Calculated properties

PBE gives tetragonal LaMn2Si2 (space group I4/mmm, #139) (+1.5% axial strain in the [110] direction) a lattice constant a of 4.040 Å, a lattice constant c of 10.55 Å, a density of 5.883 g/cm³, a mean distance to the nearest neighbour of 2.542 Å, a shortest distance from Mn to its first shell of neighbours of 2.391 Å and a longest distance from Mn to its first shell of neighbours of 2.391 Å. Experimentally, unstrained LaMn2Si2 (I4/mmm) has a = 4.114, c = 10.611 Å (diffraction).
PBE gives rhombohedral AuInSSe (space group R3m, #160) (pressurized to 4 GPa) a lattice constant a of 3.888 Å, a lattice constant c of 18.71 Å, a density of 8.599 g/cm³, a mean distance to the nearest neighbour of 2.704 Å, a shortest distance from In to its first shell of neighbours of 2.705 Å and a longest distance from In to its first shell of neighbours of 2.808 Å.
r²SCAN predicts that orthorhombic CsMnPdF5 (space group Imma, #74) has a largest spin moment on one atom of 4.560 μB.
rev-vdW-DF2 gives w-BN (space group P63mc) a bulk modulus of 378 GPa. Experimentally, it has a bulk modulus of 400 GPa (wurtzite, 300 K).